First-principles data

## trigonal Nd2O2S (No. 164)
r²SCAN results
formation energy: -3.38 eV/atom
experimental value: formation enthalpy = -1734 kJ/mol (powder, average of compiled experimental values)

## Ca15Ge8SiO32 (P1)
r²SCAN results
formation energy: -2.77 eV/atom

## monoclinic CaCu2TiO4 (No. 15)
HSE results
volume: 13.0 Å³/atom

## monoclinic BaSrBi6 (No. 8)
r2SCAN+rVV10 results
magnetic moment: 0.00 μB/atom

## KNi4P3 (P4/mmm)
GGA-PBEsol results
magnetic moment: 0.00 μB/atom

## rhombohedral Sc3Mo8N16 (No. 166)
r²SCAN results
shear modulus: 168 GPa
Young's modulus: 423 GPa

## monoclinic Y3Pt4Ge6 (No. 11)
r²SCAN results
magnetic moment: 0.00 μB/atom

## hexagonal Sc8Pt24B (No. 186)
r²SCAN results
formation energy: -1.07 eV/atom

## tetragonal ZrTiGe (No. 129)
r²SCAN results
volume: 18.2 Å³/atom

## Al4CO4 (Cc)
r²SCAN results
volume: 11.8 Å³/atom
experimental value: Al4CO4 (Cmc21): volume = 12.46 Å³/atom (diffraction)

## LaB3C3 (Pm-3n)
r²SCAN results
bulk modulus: 253 GPa

## rhombohedral EuIn31As31S (No. 160)
r2SCAN+rVV10 results
density: 5.56 g/cm³
energy above competing phases: 37 meV/atom
cohesive energy: 3.24 eV/atom

## tetragonal YScSi (No. 139)
r²SCAN results
volume: 22.9 Å³/atom

## tetragonal BaSr2La3Te6 (No. 115)
GGA-PBEsol results
shear modulus: 24 GPa
Young's modulus: 62 GPa

## orthorhombic LiGaSiO4(001) surface (No. 74)
r²SCAN results
surface energy: 1.24 J/m2

## Na3Ge3TaSi2O14 (P1)
HSE results
computed least direct gap: 5.63 eV
computed band gap with spin-orbit coupling: 5.62 eV

## rocksalt SrO (No. 225)
r²SCAN results
remark: no self-trapped carrier was found
electron self-trapping energy: 0.00 eV

## rhombohedral Th2GeTe (No. 166)
r²SCAN results
density: 9.10 g/cm³
energy above competing phases: -46 meV/atom
cohesive energy: 5.69 eV/atom
states at Fermi level: 0.44 per eV per atom

## orthorhombic PtSi(010) surface, slab: large
BEEF-vdW, on RPBE's structures results
adsorption energy of CO by BEEF-vdW: -0.72 eV

## hexagonal AgIn5Hf2(BO3)8 (No. 176)
r²SCAN results
volume: 10.8 Å³/atom

## YMoN2 (Pnma), (012) surface
r²SCAN results
work function: 3.66 eV

## trigonal PbPa2O6 (No. 162)
r2SCAN+rVV10 results
volume: 16.8 Å³/atom

## orthorhombic YInAl2O6 (No. 31)
r²SCAN results
volume: 10.0 Å³/atom

## monoclinic Zr2Ni6Rh (No. 12)
r²SCAN results
formation energy: -0.41 eV/atom

## hexagonal AuReN2(0001) surface (No. 194)
r²SCAN results
surface energy: 1.61 J/m2

## monoclinic Cu16OsSi7O24 (No. 6)
B3LYP results
computed band gap with spin-orbit coupling: 2.40 eV
density: 4.46 g/cm³
energy above competing phases: 160 meV/atom

## hexagonal AgCoO2(10-11) surface (No. 194), nonmagnetic calculation
r2SCAN+U+rVV10 results
remark: may be polar
surface energy: 1.80 J/m2

## monoclinic NaBiTe2(110) surface (No. 15)
r2SCAN+rVV10 results
ionization potential: 4.86 eV

## orthorhombic Ni3Se4S2 (No. 58)
r²SCAN results
magnetic moment: 0.00 μB/atom

## rhombohedral TiWN2 (No. 160)
r²SCAN results
volume: 9.8 Å³/atom

## orthorhombic LiSn2O3(OH)3(010) surface (No. 31)
r2SCAN+rVV10 results
surface energy: 1.09 J/m2

## rhombohedral PtSnGe (No. 166)
r²SCAN results
shear modulus: 19 GPa
Young's modulus: 53 GPa